Calculated properties

At the PET-OMat-S (machine-learned potential) level, Zn8Se7Te in R3m, no. 160 (+1.5% axial strain in the [0001] direction) shows a volume per atom of 24.6 Å^3/atom.

According to r²SCAN, ThHf2O6 in C2/c, no. 15 (keeping the ThTi2O6 lattice) has an avg. NN distance r_NN of 2.018 Å and an average Hf-site bond length (6 nearest neighbors) of 2.035 Å.

According to SevenNet-0 (machine-learned potential), GeC2O6 in C222 has a frequency of the lowest Γ-point optical mode (negative values denote imaginary frequencies) of -223.7 cm-1.

According to GW (G0W0 from PBE), InAl2N3 in Immm has a calculated min. direct gap of 3.442 eV.

According to PBEsol, SrCaRu2O6 in I-42m, no. 121 has a net magnetization of 0.31 Bohr magnetons per atom.

At the MACE-MPA-0 (machine-learned potential) level, CoAg in R-3m, no. 166 (12 GPa) shows a volume per atom of 13.6 Å^3/atom.

According to optB88-vdW, TaWCr2P4 in Amm2 (+6.75% shear strain between [100] and [010]) has an electronic DOS in a window of about ±0.2 eV centered on the Fermi energy of 0.444 states/eV per atom, a strain energy of 33.76 meV per atom and a tangential stress of 11.31 GPa.

At the revPBE+D3(BJ) level, Al3GaAs4 in P-43m, no. 215 (under biaxial strain of -2.25% in the (111) plane, other dimensions fixed) shows a strain energy of 12.56 meV per atom and a mean in-plane normal stress in the tension-positive convention of -4.744 GPa.

According to r2SCAN+D3(BJ), Mo2SSe2Te in P2_1/m, no. 11 (+2.4% isotropic strain within the (001) plane) has a hole effective mass (harmonic mean over directions) of 0.902 m_e, a strain energy of 14.74 meV per atom and a mean in-plane normal stress in the tension-positive convention of 4.551 GPa.

According to PBE, titanium orthosilicate in Cmmm, no. 65 has a calculated VBM–CBM gap of 1.03 eV.

At the PBE level, B2 MnZn in Pm-3m, no. 221 shows a maximum site-projected spin moment of 3.371 μB. When Mn0.50Zn0.50 (alloy, β1, CsCl type, Pm-3m) is measured, the ordered moment is 3.4 μB (for Mn, canted, total Mn moment, neutron diffraction).

According to PBE, LuPtSn in P-62m, no. 189 has a volume per atom of 21.3 Å^3/atom.

According to PET-MAD-S 1.6 (machine-learned potential), Ti4MoC5 in R-3m, no. 166 has a frequency of the lowest Γ-point optical mode (negative values denote imaginary frequencies) of 87.78 cm-1.

According to HSE06, BaAl2ZrO6 in R32 has a calculated min. direct gap of 4.546 eV.

According to SCAN, Mo3S4Se2 in P3m1, no. 156 (keeping the Hf3S4Se2 lattice) (remark: doubtful) has an electronic DOS in a window of about ±0.2 eV centered on the Fermi energy of 0.633 states/eV per atom.

At the RPBE level, MnP-type chromium(III) phosphide shows a volume per atom of 12.4 Å^3/atom. In the lab, it shows a volume of 12.47 Å³/atom (diffraction).

At the PBEsol level, Al4PAs2Sb in Pmm2, no. 25 shows a formation energy of -0.36 eV per atom.

According to BLYP, Fe2CoPd5 in P4/mmm (-0.75% biaxial strain in the (100) plane) has a calculated VBM–CBM gap of 0.00 eV.

According to MACE-MPA-0 (machine-learned potential), NiPd3Ge4 in Pm has a frequency of the lowest Γ-point optical mode (negative values denote imaginary frequencies) of 78.45 cm-1.

According to PW91, CsTiBr3 in P6_3/mmc, no. 194 (under biaxial strain of +3% in the (0001) plane, other dimensions fixed) has a calculated VBM–CBM gap of 0.00 eV.

According to PBE+D3(BJ), SnPtS2Se2 in Pm, no. 6 has a lattice parameter a of 6.415 Å, a b-axis length of 3.709 Å, a c-axis lattice parameter of 10.81 Å, a calculated density of 6.920 g/cm3, an avg. NN distance r_NN of 2.540 Å and a cell angle beta (conventional cell) of 90.04 °.

At the GLLB-SC level, a sheet of BO2N (-0.5% uniaxial strain in its plane, at right angles to a shortest lattice vector) shows a calculated min. direct gap of 1.735 eV.

At the MACE-MPA-0 (machine-learned potential) level, norsethite BaMgC2O6 in R-3m, no. 166 shows a formation energy of -2.33 eV per atom. Experimentally, BaMgC2O6 (R-3m) has a formation enthalpy of -2351 kJ/mol (powder, 298.15 K, temperature dependence of the solubility product).

At the PBE+D3(BJ) level, GaAlSeS in P3m1, no. 156 (under biaxial strain of +2.4% in the (0001) plane, other dimensions fixed) shows an avg. NN distance r_NN of 2.420 Å, a shortest bond length from Se to its first coordination sphere of 2.459 Å and a largest Se–ligand distance in the first coordination shell of 2.470 Å.

At the HSE06 level, HgSnSb2Te5 in P3m1, no. 156 shows a calculated VBM–CBM gap of 0.00 eV.

At the PET-OMAD-S (machine-learned potential) level, TaNb2WO8 in Cmm2 shows a frequency of the lowest Γ-point optical mode (negative values denote imaginary frequencies) of 98.66 cm-1.

At the BLYP level, monoclinic tungstic oxide in P2_1/c, no. 14 (remark: doubtful) shows a volume per atom of 14.7 Å^3/atom. Experimentally, it has a volume of 13.24 Å³/atom (diffraction).

According to PBE, MnCo in Pm-3m, no. 221 has an electronic DOS in a window of about ±0.2 eV centered on the Fermi energy of 0.874 states/eV per atom, a Fermi velocity averaged over the Fermi surface of 3.266 10⁵ m/s, a spin polarization near E_F of 82.98 %, a G_H of 103.4 GPa, a Hill-averaged Young's modulus of 263.8 GPa and an elastic stiffness c11 of 295.4 GPa.

At the PET-OMat-S (machine-learned potential) level, elemental sodium in Im-3m, no. 229 shows a volume per atom of 36.9 Å^3/atom. In experiments on it, the volume is 39.49 Å³/atom (293 K, diffraction).

At the r²SCAN level, CdIn2S4 in Fmm2 shows an energy relative to the I-4 ordering of 3.235 meV per atom.

At the r²SCAN level, CuCNSe in R3m, no. 160 shows a hole effective mass (harmonic mean over directions) of 0.508 m_e.

According to PW91, Rb4Au6S5 in P31m, no. 157 (remark: doubtful) has a hole effective mass (harmonic mean over directions) of 2.463 m_e.